Simulation summary

Within DFT (PBEsol), Ta3Te (Pm-3n) is found to have a B_0 of 196 GPa.
cubic AlN (F-43m) (-1% uniaxial strain along [111]) was studied in DFT (PBEsol), where its average volume per atom equals 10.4 A^3/atom. Measurements on unstrained AlN (P63mc) find a volume of 10.43 Å³/atom (diffraction).
trigonal GeSiSn (P3m1) (-2% biaxial strain in the (0001) plane) was studied in HSE06 hybrid DFT, where its calculated energy gap equals 0.30 eV.
Within r2SCAN+D3(BJ), trigonal BiGeTe₃ (P-31m) is found to have a m_h* (harmonic average over directions) of 0.391 m_e.
Within r2SCAN meta-GGA, monoclinic Hg₂MoO₈W (C2) (remark: doubtful: two programs disagree under PBEsol) is found to have a cell parameter a of 11.33 Å.
Within DFT (PBEsol), rhombohedral Cd₂Pb₂S₃Se (R-3m) (+3.6% shear strain between [1-100] and [0001]) is found to have an elastic strain energy of 3.388 meV atom⁻¹ and a shear stress of 1.299 GPa.
trigonal Au₂CuInNi (P3m1) (on the lattice of CuAu2AgIn) was studied in r2SCAN meta-GGA, where its lowest zone-centre optic mode frequency (negative when imaginary) equals 42.31 cm^-1.
GeC2N2S2 (P-1) was studied in rVV10 (remark: without LO-TO splitting), where its maximum zone-center phonon frequency (no LO-TO splitting) equals 2038 cm^-1.
Within SevenNet-0 (machine-learned potential), Cr2Fe3CoGa2C2 (Fmmm) is found to have a formation energy from the elements of -0.15 eV/atom.
Within HSE06+D3, orthorhombic AuBrCO (Pmmn) is found to have a calculated smallest direct gap of 4.508 eV.
Within r2SCAN meta-GGA, monoclinic GePbSi₆ (Cm) (remark: without LO-TO splitting) is found to have a maximum zone-center phonon frequency (no LO-TO splitting) of 476 cm^-1.
orthorhombic SnTiW₂ (Ama2) was studied in HSE03, where its calculated energy gap equals 0.00 eV.